[r²SCAN] BiThPaO6 [Imm2]: magnetic moment per atom = 0.00 μ_B/atom
[r²SCAN] Cu3Mg2GaO8 [P4332]: formation energy from the elements = -1.55 eV atom⁻¹
[r²SCAN] Al₂Mn₃MoC₂ [P3m1, no. 156]: average volume per atom = 11.8 Å³/atom
[HSE] ZnHgO₂ [R-3m, no. 166]: calculated lowest direct bandgap = 2.32 eV, calculated band gap including spin-orbit coupling = 2.29 eV
[r2SCAN+rVV10] Ca₂Bi₂P₃O₁₂Cl [P1, no. 1]: average volume per atom = 15.3 Å³/atom
[r²SCAN] TaInO₂ [P2₁/c, no. 14]: magnetic moment per atom = 0.00 μ_B/atom
[r²SCAN] Ru₅B₂ [P6₃/mmc, no. 194]: average volume per atom = 11.6 Å³/atom
[r²SCAN] YRhW3O12 [R-3]: ρ = 4.69 g/cc, ΔE vs. competing phases = 48 meV per atom, E_coh = 6.31 eV atom⁻¹
[r²SCAN] WC-type TaN: K0 = 361 GPa; vs experimental value: bulk modulus = 351 GPa (powder, in situ high-pressure X-ray diffraction)
[r²SCAN] Sc₃LaSi₃ [Pnma, no. 62]: formation energy from the elements = -0.80 eV atom⁻¹
[HSE] zabuyelite (Li2CO3) [C2/c]: calculated lowest direct bandgap = 7.43 eV, ρ = 2.09 g/cc, ΔE vs. competing phases = -235 meV per atom; vs experimental value: optical gap = 7.5 eV (roughly, between 7.1 and 7.6 eV by the onset's assumed shape, at 295 K, by reflection electron energy loss spectroscopy), density = 2.1 g/cm³ (zabuyelite, single crystal, calculated from X-ray cell)
[r2SCAN+rVV10] pyrite-type NiS₂: ρ = 4.49 g/cc, ΔE vs. competing phases = -62 meV per atom, E_coh = 4.15 eV atom⁻¹; vs experimental value: density = 4.46 g/cm³ (vaesite, Ni-saturated phase, X-ray lattice data)
[r2SCAN+rVV10] MnAlO₄H [Pm, no. 6]: modulus of rigidity (G) = 151 GPa, Young's modulus (Y) = 364 GPa
[r2SCAN+rVV10] GeS3 [I212121]: calculated electronic band gap = 1.86 eV; vs experimental value: GeS3 (amorphous): optical gap = 2.73 eV
[the RPA on two polymorphs] CaCO₃ [P-1, no. 2]: RPA correction to the energy relative to the starting structure = 0.0 meV per atom, E_RPA − E_RPA(start) = 0.0 meV per atom, RPA lowering of the energy relative to the starting structure = 0.0 meV per atom
[r²SCAN] TiTaMn2Ge2 [P-62m]: magnetic moment per atom = 0.92 μ_B/atom
[r2SCAN+U] Li₄Mn₃VP₄O₁₆ [Pm, no. 6]: ρ = 3.46 g/cc, ΔE vs. competing phases = 4 meV per atom
[r2SCAN+DMFT on the frontier bands at 600 K, paramagnetic] MoBa₂O₄ [I4/mmm, no. 139], bands: r2scan, kelvin: 600: Eg from paramagnetic frontier-band DMFT = 0.0 eV, single-axis long-lived local moment of the paramagnetic phase with the frontier bands treated in DMFT = 1.2 μB
[HSE] SrBC2 [C2/m]: calculated lowest direct bandgap = 1.54 eV
[HSE] alpha-As₂Te₃: energy released on O₂ uptake = 4.05 eV per molecule, O₂ uptake by weight in the first reaction step = 9.0 %
[r2SCAN+rVV10] RhReP₂ [P2₁/m, no. 11]: magnetic moment per atom = 0.00 μ_B/atom
[r2SCAN+U] TiGaO₃ [C2/m, no. 12]: calculated lowest direct bandgap = 1.71 eV
[GGA-PBEsol] IrFe₃Ba₂As₄ [C222, no. 21]: modulus of rigidity (G) = 49 GPa, Young's modulus (Y) = 124 GPa
[r²SCAN] V₆Sr₅O₁₈ [Pmmm, no. 47]: modulus of rigidity (G) = 117 GPa, Young's modulus (Y) = 291 GPa
[G0W0 from r2SCAN, before the exciton] C₁₈H₁₆N₄S₂ [P2₁/c, no. 14]: calculated QP gap Eg (G₀W₀, no e–h interaction) = 1.95 eV
[r²SCAN] (001) Sn₂GaLiP₄ surface [I-4, no. 82]: γ_surf = 0.78 J/m^2
[r²SCAN] (110) TlPd surface [P2₁3, no. 198]: γ_surf = 0.63 J/m^2
[r²SCAN] (10-13) Fe₈Nb₃Zr surface [P3m1, no. 156]: γ_surf = 2.60 J/m^2
[r2SCAN+U] In₂FeMnO₆ [Pnma, no. 62]: average volume per atom = 11.7 Å³/atom
[r²SCAN] Fr2TlSb [Fm-3m]: magnetic moment per atom = 0.00 μ_B/atom
[r²SCAN] Pt₅CrNb [P4/nmm, no. 129]: average volume per atom = 15.2 Å³/atom
[r2SCAN+rVV10] IrLaS₃ [Pnma, no. 62]: magnetic moment per atom = 0.00 μ_B/atom